DFT results

With SevenNet-0 (machine-learned potential), we obtain for cubic HfO2 (Fm-3m) a Hill shear modulus of 105.7 GPa, a VRH-averaged elastic modulus E of 276.3 GPa, an energy relative to the Pca21 phase of 60.11 meV atom⁻¹, a Poisson's ratio from the Hill-averaged bulk and shear moduli of 0.307, a polycrystalline P-wave velocity of 5.958 km s⁻¹ and a transverse elastic wave velocity in the polycrystal of 3.143 km s⁻¹. Experimentally, HfO2 (P21/c) has a shear modulus of 109.2 GPa (powder, sonic resonance at room temperature). Experimentally, HfO2 (monoclinic, P21/c) has a Young's modulus of 246 GPa (ceramic, 298 K). Experimentally, HfO2 (phase not stated) has a Poisson's ratio of 0.2.

With GGA-PBEsol, we obtain for half-Heusler ScPtSb (F-43m) an elastic tensor component C44 of 67.28 GPa, a Poisson's ratio from the Hill-averaged bulk and shear moduli of 0.297, a polycrystalline P-wave velocity of 4.615 km s⁻¹, a transverse elastic wave velocity in the polycrystal of 2.481 km s⁻¹ and a Debye temperature from elastic constants of 299.1 K.

With r²SCAN, we obtain for KSc2CrF10 (Pmma) a highest spin moment of any atom of 2.870 Bohr magnetons.

Calculations on a 2D form of hafnium disulfide with GGA-PBEsol yield a calculated min. direct gap of 1.966 eV.

With PET-OMAD-S+D3(BJ) (machine-learned potential), we obtain for GeHf5N8 (#6) a B_0 of 145 GPa.

Calculations on Pb2GaVO6 (Pmm2) with GGA-PBEsol (remark: doubtful) yield an electron effective mass of 1.61 mₑ.

With LDA, we obtain for Ge5Se7Sn2 (#12) a ΔE_f of -0.29 eV atom⁻¹.

With PW91, we obtain for rhombohedral BTO (uniaxially strained by -3% along [0001]) (remark: doubtful: the result may have an error that comes from the set-up or the analysis) an electron effective mass of 1.40 mₑ. When unstrained BaTiO3 (P4mm) is measured, the electron mass is 6.5 m_e.

With LDA, we obtain for MoSeTe (#186) a hole eff. mass (directional harmonic avg.) of 0.945 mₑ.

Calculations on CGeSiSn (#8) (at a pressure of 20 GPa) with GGA-PBEsol yield a mean atomic volume of 14.5 Å3/atom.

Calculations on Al2PSb (#156) (uniaxially strained by -1.5% along [11-20]) with PBEsol+D3 yield a lowest Γ-point phonon frequency excluding acoustic modes (imaginary reported as negative) of 58.82 cm^-1.

With HSE06, we obtain for Cs2SrV4O12 (P4/mmm) a calculated min. direct gap of 4.159 eV.

Calculations on CrMoO6 (#6) with PBE+D3(BJ) yield a lowest Γ-point phonon frequency excluding acoustic modes (imaginary reported as negative) of 69.87 cm^-1.

Calculations on AgAlCo (#107) ((001) biaxial strain, ε = +4.5%) with MACE-MPA-0 (machine-learned potential) yield a strain energy E_s of 16.80 meV atom⁻¹ and a mean in-plane stress (negative in compression) of 3.987 GPa.

With PBE+D3(BJ), we obtain for O4Sn3Zn (#25) ((001) biaxial strain, ε = +3%) a calculated min. direct gap of 1.856 eV.

With rSCAN, we obtain for BInN2 (#156) an electron effective mass of 0.20 mₑ.